First-principles data

When Sc2AgZn (space group Pmma) is calculated with r2SCAN meta-GGA (remark: doubtful), the d_max from Zn to its first coordination shell is 3.451 Å.
We ran vdW-DF2 on V₃Si₅C₈ (space group P3m1) (remark: doubtful: it includes the strain energy of another functional's geometry) and found that its E_form is -0.06 eV/atom.
We ran TM on NbRu₅C₄ (space group P4/mmm) (remark: doubtful) and found that its density of states within about 0.2 eV of the Fermi energy is 0.639 states/eV per atom.
When NaRuFeP₂ (space group F222) (I-4m2 order) is calculated with GGA-PBEsol (remark: doubtful: it relaxed to a cell whose proportions differ from the given one's by over 8%), the atomic volume is 14.3 A^3/atom.
When body-centered cubic Nb (+1.6% biaxial strain in the (110) plane) is calculated with GGA-PBEsol, the R at 589 nm is 56.40 %, the absorption index k at 589 nm is 3.380, the refractive index n (λ = 193 nm) is 0.735 and the absorption index k at 193 nm is 2.721. When unstrained Nb (Im-3m) is measured, the refractive index is 2.89 (at 506 nm).
When InCoI₃ (space group C2/m) (on the lattice of InMnI3) is calculated with HSE06 hybrid DFT, the theoretical bandgap energy is 2.28 eV.
When L12 LaPd₃ (space group Pm-3m) is calculated with PET-OMAD-S (machine-learned potential), the atomic volume is 17.6 A^3/atom. When it is measured, the volume is 18.89 Å³/atom (diffraction).
When Lu₃SbO₃ (space group C2/m) is calculated with HSE06 hybrid DFT, the theoretical bandgap energy is 0.69 eV.
When W₅Mo₇ (space group P2/m) (-2% biaxial strain in the (001) plane) is calculated with r2SCAN meta-GGA, the d_max from Mo to its first coordination shell is 2.785 Å and the strain along the (001) plane normal is 1.865 %.
When CaFe₂Si₂ (space group I4/mmm) is calculated with r2SCAN meta-GGA (remark: doubtful), the orbital magnetic moment of the most magnetic element is 0.055 μB.
We ran OFR2 on ZrRhPdCo (space group Pmmm) and found that its density of states within about 0.2 eV of the Fermi energy is 0.665 states/eV per atom, its mean carrier speed at the Fermi energy is 3.617 10⁵ m/s, its spin polarization near the Fermi level is -60.26 % and its maximum spin magnetic moment on a single atom is 1.493 μB.
We ran MS-PBEl on VSe₂ (space group P-3m1) (spins alternating (0001) planes) (remark: doubtful: it includes the strain energy of another functional's geometry) and found that its energy difference E − EFM (reference initialized as FM) is 3.63 meV per V atom.
When KLi₂LaCl₆ (space group R3) is calculated with MGGAC (remark: doubtful), the harmonic average of the effective mass of holes over crystal directions is 4.111 m_0.
We ran HSE06 hybrid DFT on Nb₃PdO₈ (space group Cm) (on the lattice of Nb3NiO8) and found that its theoretical bandgap energy is 0.00 eV.
When WMo2CrC4 (space group Pmm2) (Pmm2 order with 22% unlike pairs) is calculated with SevenNet-l3i5 (machine-learned potential), the atomic volume is 10.1 A^3/atom.
We ran DFT-LDA on PtGa (space group R-3m) and found that its E_form is -0.52 eV/atom. Experimentally, PtGa (P213) has a formation enthalpy of -114.6 kJ/mol (298 K, direct synthesis calorimetry).
When Pt₅CuP (space group P4/mmm) is calculated with r2SCAN meta-GGA, the elastic constant C33 is 321.3 GPa, the elastic constant C44 is 66.64 GPa, the VRH Poisson's ratio is 0.362, the isotropic aggregate VP is 4.408 km s⁻¹, the polycrystalline shear wave velocity is 2.049 km s⁻¹ and the Debye temperature ΘD from the average sound velocity is 279.3 K.
When Ba₂Ag₄InGe₃ (space group P-4m2) is calculated with GGA-PBEsol (remark: without LO-TO splitting), the ω_max(Γ) is 175 cm⁻¹.
When Mn₄PdPtNi₄ (space group P4/m) is calculated with HSE06 hybrid DFT (remark: doubtful: it relaxed to a cell whose proportions differ from the given one's by over 8%), the atomic volume is 13.6 A^3/atom.
When Fe₂NiZnC (space group P4/mmm) is calculated with PET-OMat-S (machine-learned potential), the atomic volume is 10.6 A^3/atom.
When La₂CoAg (space group P2₁/m) (+0.75% uniaxial strain along [010]) is calculated with PET-OMat-S (machine-learned potential) (remark: doubtful: it relaxed to a cell whose proportions differ from the given one's by over 8%), the atomic volume is 25.8 A^3/atom.
We ran rVV10 on CClN (space group Pmmn) and found that its effective mass of electrons is 0.89 m_0.
When Co₂Cu₂NiAl₅ (space group P-1) is calculated with MACE-MPA-0 (machine-learned potential), the E_form is -0.46 eV/atom.
When Li2Cd2PSb (space group R3m) is calculated with GGA-PBEsol, the atomic volume is 21.3 A^3/atom.